Computed values

Task: estimate the GGA-PBE result for orthorhombic ordered PbHf₀.₅Ti₀.₅O₃ (space group Pmm2) (+2.4% biaxial strain in the (100) plane, other dimensions held) (remark: doubtful).
Answer: hole effective mass (harmonic mean over directions) 0.638 m_e

Task: estimate the DFT-LDA result for monoclinic ordered Sn₀.₇₅Ge₀.₂₅O (space group P2₁).
Answer: hole effective mass (harmonic mean over directions) 1.911 m_e

Q: What does r2SCAN meta-GGA give for tetragonal ordered MgSe₀.₂₅Te₀.₇₅ (space group I4̄2m)?
A: The hole effective mass (harmonic mean over directions) is 0.502 m_e.

Q: What does GGA-PBEsol give for monoclinic La1 O9 Ta3 (space group C2/m) (remark: doubtful)?
A: The hole effective mass (harmonic mean over directions) is 1.633 m_e.

Q: What does GGA-PBEsol give for rhombohedral Al3 Ga1 In3 P7 (space group R3m)?
A: The hole effective mass (harmonic mean over directions) is 0.287 m_e.

Q: What does GGA-PBE give for Cu4In3GaO8 (space group P2/m) (at 3 GPa) (remark: doubtful)?
A: The hole effective mass (harmonic mean over directions) is 1.291 m_e.

Q: What does GGA-PBE give for tetragonal ordered Hf₀.₅Zr₀.₅O₂ (space group I4₁/a) (+1% biaxial strain in the (001) plane) (remark: doubtful)?
A: The hole effective mass (harmonic mean over directions) is 1.529 m_e.

Task: estimate the DFT-LDA result for trigonal Bi2 Ca1 Mg2 (space group P3̄m1) (+3% uniaxial strain along [0001], other dimensions held).
Answer: hole effective mass (harmonic mean over directions) 0.107 m_e, energy relative to the unstrained structure 5.005 meV/atom and uniaxial stress σ (positive in tension) 1.921 GPa
Experiment gives unstrained Bi2 Ca1 Mg2 (P-3m1) a hole mass of 0.46 m_e (single crystal, density-of-states mass from room-temperature Seebeck and Hall data).